Benchmark for BaSnS2 (P21/c)

Density: calculated: PBEsol 4.749 g/cm³; PBE 4.37 g/cm³; LDA 4.907 g/cm³; HSE06+D3 4.7 g/cm³; r²SCAN+rVV10 4.62 g/cm³; HSE06 4.48 g/cm³; r2SCAN 4.48 g/cm³ | expt.: 4.6298 g/cm³ (monoclinic, from X-ray cell)
Band gap: calculated: evGW0, on the r²SCAN+rVV10 structure 2.92 eV; r2SCAN 1.99 eV; SCAN 1.93 eV; r²SCANh 2.45 eV; LDA 1.61 eV; PBEsol-1/2, on the r²SCAN+rVV10 structure 2.65 eV; PBE 1.62 eV; HSE06 2.33 eV; r²SCAN+rVV10's gap plus its shift to 300 K, by r²SCAN's harmonic phonons, and in part a learned potential's expansion of a structure that it relaxed and DFT didn't, on the r²SCAN+rVV10 structure 1.76 eV; r²SCAN+rVV10, corrected for spin-orbit coupling 2.00 eV; PBEsol 1.62 eV; TASK, on the r²SCAN+rVV10 structure 2.82 eV; PBE0 2.90 eV; r²SCANh, on the r²SCAN+rVV10 structure 2.51 eV | expt.: 2.4 eV (monoclinic)
Volume: calculated: PBEsol 28.05 Å³/atom; PBE0 29.57 Å³/atom; MS2 29.49 Å³/atom; PET-OMAD-S+D3(BJ) (machine-learned potential) 26.07 Å³/atom; PET-OMat-S (machine-learned potential) 31 Å³/atom; SevenNet-0 (machine-learned potential) 31.5 Å³/atom; B3LYP 32.41 Å³/atom; PBE 30.4 Å³/atom; r²SCAN0 29.41 Å³/atom; r²SCAN+D3 28.87 Å³/atom; HSE06 29.64 Å³/atom; r2SCAN 29.66 Å³/atom; SCAN 29.46 Å³/atom; LDA 27.09 Å³/atom | expt.: 28.57 Å³/atom (diffraction)